First-principles data

Q: What does GAM give for Al<sub>4</sub>Ir<sub>2</sub>NiPt (P4mm, No. 99)?
A: The density of electronic states g(E) within roughly 0.4 eV on either side of the Fermi level is 0.312 states/eV per atom.

Q: What does DSH give for a neutral Be self-interstitial (Be<sub>i</sub>) in AgBeO<sub>4</sub>V (I-4, No. 82) (35-atom cell)?
A: The computed electronic gap between occupied and empty levels is 4.434 eV, the total spin moment m<sub>s</sub> of the cell is 2 μ_B and the maximum atom-resolved spin moment is 0.820 μ_B.

Q: What does DFT (PBEsol) give for the neutral Si vacancy (VSi) (next to 4 Ni and 6 Si) in NiSi<sub>4</sub>Ti (C2/m, No. 12) (36-atom cell)?
A: The density of electronic states g(E) within roughly 0.4 eV on either side of the Fermi level is 0.353 states/eV per atom.

Q: What does SevenNet-l3i5+D3(BJ) (machine-learned potential) give for Rb3KGa4H4 (Pm)?
A: The G<sub>VRH</sub> is 11.43 GPa, the polycrystalline Young's modulus (Hill) is 30.52 GPa, the highest phonon frequency at q = 0 for the cell used in the calculation is 1488 cm-1, the mixing enthalpy with respect to R-3m KGaH and R-3m RbGaH is 0.733 meV/atom, the VRH Poisson's ratio is 0.335 and the aggregate compressional wave velocity V<sub>P</sub> is 3.608 km/s.

Task: estimate the DFT (PBEsol) result for a (11-20)-oriented surface of AuC<sub>2</sub>SiV<sub>4</sub> (P-6m2, No. 187) (5.8 Å film).
Answer: γ<sub>surf</sub> 2.9 J m-2

Q: What does DD-r²SCANH give for Al<sub>7</sub>As<sub>2</sub>P<sub>5</sub> (R3m, No. 160)?
A: The computed widest gap in the density of states around E<sub>F</sub> is 2.197 eV and the computed electronic gap between occupied and empty levels is 2.197 eV.

Q: What does hybrid DFT (HSE06) give for a (010)-oriented surface of Ca<sub>2</sub>GaPt<sub>2</sub>Sn<sub>3</sub> (Cm, No. 8) (6.6 Å film) (remark: doubtful: it includes the strain energy of another functional's geometry)?
A: The γ<sub>surf</sub> is 0.9 J m-2.

Task: estimate the DFT (r2SCAN) result for a neutral Nb antisite on the Hf site (NbHf) (site 2 of 2) in Hf<sub>2</sub>N<sub>4</sub>NbZr (Pmm2, No. 25) (32-atom cell).
Answer: density of electronic states g(E) within roughly 0.4 eV on either side of the Fermi level 0.313 states/eV per atom

Q: What does DFT (r2SCAN) give for a (11-20)-oriented surface of AlAs<sub>3</sub>GaIn (P3m1, No. 156) (10.3 Å film)?
A: The conduction band minimum below the vacuum level is 4.1 eV.

Task: estimate the DFT (r2SCAN) result for a Se substitutional on Al (SeAl) (site 1 of 2) in Al<sub>4</sub>O<sub>7</sub>Sr (C2/c, No. 15) (1 in 8) (remark: doubtful: the result may have an error that comes from the set-up or the analysis).
Answer: maximum atom-resolved spin moment 0.221 μ_B

Task: estimate the hybrid DFT (HSE06) result for a W substitutional on Ta (WTa) in Co<sub>2</sub>Ta (Fd-3m, No. 227) (1 in 8).
Answer: density of electronic states g(E) within roughly 0.4 eV on either side of the Fermi level 0.737 states/eV per atom, spin polarization around the Fermi energy -5.36 % and maximum atom-resolved spin moment 1.946 μ_B

Q: What does hybrid DFT (HSE06) give for a (110)-oriented surface of H<sub>6</sub>IrK<sub>2</sub>Na (Fm-3m, No. 225) (11.3 Å film)?
A: The computed lowest direct bandgap is 3.273 eV.

Q: What does DFT (r2SCAN) give for a (110)-oriented surface of Ni<sub>2</sub>PdSc<sub>3</sub> (P4/mmm, No. 123) (8.9 Å film)?
A: The γ<sub>surf</sub> is 1.4 J m-2.

Q: What does PBEsol+DMFT give for Al<sub>6</sub>CoNi<sub>4</sub>Rh (Pmm2, No. 25)?
A: The max. long-lived d moment (PM state) is 0.322 μ_B and the largest instantaneous d-shell moment m<sub>inst</sub> is 1.338 μ_B.

Task: estimate the DFT (PBEsol) result for a neutral B-on-Se antisite in a sheet of BSe (36-atom cell, B-rich).
Answer: defect formation energy 2.5 eV

Q: What does DFT (PBEsol) give for a Cd substitutional on Al (CdAl) in AlCuPt<sub>2</sub> (P4/mmm, No. 123) (1 in 8)?
A: The substitutional energy is 1.9 eV.

Task: estimate the DFT (r2SCAN) result for Cs<sub>2</sub>LiSb (Cmcm, No. 63) (remark: doubtful).
Answer: m<sub>h</sub>* (harmonic average over directions) 1.772 m_e

Task: estimate the DFT (PBEsol) result for Ga4Al2PAs5 (R3).
Answer: m<sub>e</sub>* 0.08 m_e

Q: What does hybrid DFT (HSE06) give for a (010)-oriented surface of Be<sub>2</sub>Se<sub>3</sub>Zn (Cc, No. 9) (11.3 Å film)?
A: The average distance from each atom to its closest neighbor is 2.232 Å, the z<sub>max</sub> − z<sub>min</sub> of the slab's atomic positions is 9.649 Å and the closest atom–atom distance is 2.139 Å.

Q: What does DFT (PBEsol) give for the neutral Rh vacancy (VRh) in Ba<sub>2</sub>Rh (P-3m1, No. 164) (27-atom cell)?
A: The density of electronic states g(E) within roughly 0.4 eV on either side of the Fermi level is 0.701 states/eV per atom.

Q: What does DFT (r2SCAN) give for Ag<sub>3</sub>RbTe<sub>2</sub> (C2/m, No. 12)?
A: The V/N is 29 Å³/atom.
In the lab, it shows a volume of 28.47 Å³/atom (diffraction).

Task: estimate the r²SCAN+D3(BJ) result for a W substitutional on Nb (WNb) in Nb<sub>2</sub>PdS<sub>6</sub> (C2/m, No. 12) (1 in 6).
Answer: density of electronic states g(E) within roughly 0.4 eV on either side of the Fermi level 0.171 states/eV per atom

Q: What does hybrid DFT (HSE06) give for Ag<sub>2</sub>AuPt (Pmm2, No. 25)?
A: The density of electronic states g(E) within roughly 0.4 eV on either side of the Fermi level is 0.264 states/eV per atom.

Q: What does DFT (PBEsol) give for a (010)-oriented surface of Ge<sub>4</sub>Ti<sub>3</sub>Zr<sub>2</sub> (P2<sub>1</sub>/c, No. 14) (3.4 Å film)?
A: The density of electronic states g(E) within roughly 0.2 eV on either side of the Fermi level is 1.241 states/eV per atom.